First-principles data

Cu$_{3}$ZnGa$_{2}$ (P4/mmm), on the lattice of Ir3ZnGa2 by SCAN → N(E) within ~0.2 eV of E$_{F}$ 0.230 states/eV per atom
MgLiTe$_{2}$ (Amm2) by HSE06 → N(E) within ~0.2 eV of E$_{F}$ 0.381 states/eV per atom, average Fermi velocity 7.212 10⁵ m/s
Mg$_{4}$Cu$_{3}$Ga (P4/mmm), on the lattice of Mg4Au3Ga by r2SCAN+SOC (remark: doubtful) → N(E) within ~0.2 eV of E$_{F}$ 0.319 states/eV per atom
MnCu$_{4}$In (F-43m) by HSE06 → N(E) within ~0.2 eV of E$_{F}$ 0.310 states/eV per atom, DOS spin polarization near E$_{F}$ 13.53 %, highest spin moment of any atom 4.553 μ_B; vs measured: MnCu4In (P63mc): ordered moment 4.5 μB (for Mn, at 22 K, by neutron diffraction)
VZn$_{3}$Ga$_{3}$ (R-3m) by MS1 → N(E) within ~0.2 eV of E$_{F}$ 0.254 states/eV per atom
ScMo$_{2}$Si$_{2}$ (P4/mbm), on the lattice of ScNb2Si2 by HSE06 → N(E) within ~0.2 eV of E$_{F}$ 0.514 states/eV per atom
TiTa$_{2}$Cr (P4/mmm) by AM05 → N(E) within ~0.2 eV of E$_{F}$ 1.543 states/eV per atom, average Fermi velocity 3.312 10⁵ m/s
Ta6O (C2/m) by rVV10 → N(E) within ~0.2 eV of E$_{F}$ 0.527 states/eV per atom
LaNiCuSi (P-6m2) by HSE06 → N(E) within ~0.2 eV of E$_{F}$ 0.554 states/eV per atom
LaAuSb2 (P4/nmm) by BEEF-vdW (remark: doubtful) → N(E) within ~0.2 eV of E$_{F}$ 0.360 states/eV per atom
Y2ZrScP2 (Immm), +1.6% biaxial strain in the (001) plane by HSE06 → N(E) within ~0.2 eV of E$_{F}$ 0.826 states/eV per atom, E$_{strained}$ − E$_{unstrained}$ 5.301 meV/atom, mean in-plane stress (negative in compression) 2.377 GPa
awaruite (Ni$_{3}$Fe), -2% uniaxial strain along [110] by HSE06 → N(E) within ~0.2 eV of E$_{F}$ 0.186 states/eV per atom, DOS spin polarization near E$_{F}$ 15.43 %, highest spin moment of any atom 3.564 μ_B, E$_{strained}$ − E$_{unstrained}$ 4.300 meV/atom, σ$_{uniaxial}$ (tensile > 0) -5.955 GPa; vs measured: unstrained Ni3Fe (Cu3Au type (L1_2), Pm-3m): ordered moment 2.97 μB (for Fe, 298 K, neutron diffraction and magnetization)